Calculated properties

rVV10 run on spinel disodium tungstate finished: cell volume per atom = 13.7 A^3/atom [observed: volume 13.59 Å³/atom (298 K, diffraction)]
vdW-DF-cx run on calcite-type nickel(II) carbonate finished: cell volume per atom = 8.8 A^3/atom [observed: volume 9.05 Å³/atom (diffraction)]
MACE-MPA-0 (a learned potential that was trained on PBE), at its own relaxed structure and not DFT's run on MgO [Fm-3m] finished: cell volume per atom = 9.6 A^3/atom [observed: volume 9.28 Å³/atom (77 K, diffraction)]
revPBE+D3 run on cesium bismuth bromide [P3̄m1, #164] finished: cell volume per atom = 39.7 A^3/atom [observed: volume 38.79 Å³/atom (diffraction)]
PBEsol run on CdSmCsSe₃ [Cmcm, #63] finished: cell volume per atom = 31.4 A^3/atom [observed: volume 31.66 Å³/atom (153 K, diffraction)]
HSE06 run on rock-salt lead(II) telluride [Fm3̄m, #225] finished: cell volume per atom = 34.5 A^3/atom [observed: volume 33.90 Å³/atom (diffraction)]
optB86b-vdW run on Cr3Si-type triniobium aluminide finished: cell volume per atom = 17.2 A^3/atom
r²SCAN run on thoria [Fm3̄m, #225] finished: cell volume per atom = 14.7 A^3/atom [observed: volume 14.57 Å³/atom (diffraction)]
B3LYP run on AlB2-type scandium diboride [P6/mmm, #191] finished: cell volume per atom = 10.1 A^3/atom [observed: volume 10.08 Å³/atom (diffraction)]
PBE0 run on sodium hexatitanate [C2/m, #12] finished: cell volume per atom = 12.1 A^3/atom [observed: volume 12.20 Å³/atom (diffraction)]
SCAN run on hexavanadium tridecaoxide [C2/m, #12] finished: cell volume per atom = 11.3 A^3/atom [observed: volume 11.49 Å³/atom (diffraction)]
RPBE run on Co2FeGa [Fm-3m] finished: cell volume per atom = 12.0 A^3/atom [observed: volume 11.80 Å³/atom (diffraction)]
vdW-DF3-opt2 run on schafarzikite (FeSb₂O₄) finished: cell volume per atom = 15.2 A^3/atom [observed: volume 15.60 Å³/atom (diffraction)]
rev-vdW-DF2 run on C14 Al₂Hf [P6₃/mmc, #194] finished: cell volume per atom = 17.1 A^3/atom
HSEsol run on orthorhombic sodium fluoroborate finished: cell volume per atom = 11.8 A^3/atom [observed: volume 12.11 Å³/atom (diffraction)]
BEEF-vdW run on B20 PtAl [P213] finished: cell volume per atom = 15.0 A^3/atom